compound, space group, functional, V/N [Å³/atom], observed
BaPt2As, Fddd, OFR2, 27.3, -
Ba2Ir4CuSb3, P-4m2, PET-OMat-S (machine-learned potential), 22.4, -
rock-salt SrS, Fm-3m, rev-vdW-DF2, 27.6, volume 27.26 Å³/atom (diffraction)
Na2TlAs, P21/m, DFT-r2SCAN, 25.9, -